Computed values

HSE06 predicts that CuAu<sub>2</sub>Ag<sub>7</sub> (space group Pm) has a volume of 17 Å³ per atom.
SCAN+rVV10 predicts that GaAlCuLiSe<sub>4</sub> (space group I-4) has a volume of 22 Å³ per atom.
PET-OMat-S (machine-learned potential) predicts that Sc5Pt4Zn (space group P4/mmm) has a volume of 18 Å³ per atom.
r2SCAN gives Ga<sub>3</sub>PAs<sub>2</sub> (space group C2) a volume of 22 Å³ per atom.
PET-OMat-S (machine-learned potential) gives WFe5Al4 (space group P4/mmm) (remark: doubtful: it relaxed to a cell whose proportions differ from the given one's by over 8%) a volume of 12 Å³ per atom.
PBEsol gives In<sub>3</sub>Rh<sub>7</sub> (space group C2/m) a volume of 15 Å³ per atom.
r2SCAN gives Pt<sub>6</sub>NbTi (space group P4/mmm) a volume of 15 Å³ per atom.
EAM (force field) predicts that CuTi<sub>5</sub> (space group Cmmm) has a volume of 17 Å³ per atom.
r2SCAN gives Sr<sub>8</sub>N<sub>4</sub>O (space group F-43m) a volume of 25 Å³ per atom.
PET-OMat-S (machine-learned potential) predicts that Sn<sub>2</sub>Au<sub>5</sub>Co (space group Pm) has a volume of 20 Å³ per atom.
PET-MAD-S 1.6 (machine-learned potential) predicts that Sn<sub>2</sub>BeMgAs<sub>4</sub> (space group I-4) has a volume of 25 Å³ per atom.
r2SCAN gives PdNi<sub>3</sub>B<sub>2</sub> (space group Pm) a volume of 10 Å³ per atom.
PET-OMAD-S (machine-learned potential) predicts that CuPS (space group Pnma) has a volume of 17 Å³ per atom.
PBEsol gives HgCdZn<sub>2</sub>Se<sub>4</sub> (space group I-42m) a volume of 25 Å³ per atom.
HSE06 gives CaSrO<sub>2</sub> (space group P4/mmm) a volume of 16 Å³ per atom.
SevenNet-l3i5 (machine-learned potential) gives magnesium metavanadate (MgV<sub>2</sub>O<sub>6</sub>) (space group C2/c) a volume of 14 Å³ per atom. In experiments on MgV2O6 (C2/m), the volume is 11.28 Å³/atom (diffraction).
EAM (force field) predicts that Pt<sub>2</sub>Ni<sub>4</sub>Al<sub>9</sub> (space group R3) has a volume of 16 Å³ per atom.
PBEsol predicts that MgAl2O4 spinel (space group Fd-3m) has a volume of 10 Å³ per atom. In experiments on MgAl2O4 (Fd-3m), the volume is 9.45 Å³/atom (diffraction).
PET-OMat-S (machine-learned potential) predicts that CuIr<sub>8</sub> (space group I4/mmm) has a volume of 14 Å³ per atom.
HSE06 gives Ag2Rh2Pt5 (space group Imm2) a volume of 15 Å³ per atom.
r2SCAN predicts that MgRb<sub>2</sub>HF<sub>3</sub> (space group Immm) has a volume of 16 Å³ per atom.
PBEsol predicts that MoTa<sub>7</sub> (space group R-3m) has a volume of 17 Å³ per atom.
PBEsol gives Co<sub>6</sub>NbTi<sub>5</sub> (space group Immm) a volume of 13 Å³ per atom.
r2SCAN gives La2InGa (space group Fm-3m) a volume of 29 Å³ per atom.
SevenNet-0 (machine-learned potential) predicts that Ag<sub>5</sub>SF<sub>4</sub> (space group I4/m) has a volume of 16 Å³ per atom.
r2SCAN predicts that Zr<sub>3</sub>Sc<sub>2</sub>C<sub>4</sub> (space group C2/m) has a volume of 15 Å³ per atom.
r2SCAN gives Rb2AgPS4 (space group P-1) a volume of 28 Å³ per atom.
r2SCAN predicts that PtRuZr<sub>2</sub>Ge<sub>2</sub> (space group Pmc2<sub>1</sub>) has a volume of 17 Å³ per atom.
r2SCAN predicts that Ga<sub>5</sub>Zn<sub>2</sub>Ag<sub>4</sub> (space group C2/m) has a volume of 17 Å³ per atom.
PBEsol predicts that PtNi3 (space group R-3m) has a volume of 12 Å³ per atom.
PBEsol gives Cu<sub>3</sub>Ni<sub>2</sub>Mg (space group R-3m) a volume of 12 Å³ per atom.
PBEsol predicts that FeZr<sub>2</sub>Sc (space group Pnma) has a volume of 19 Å³ per atom.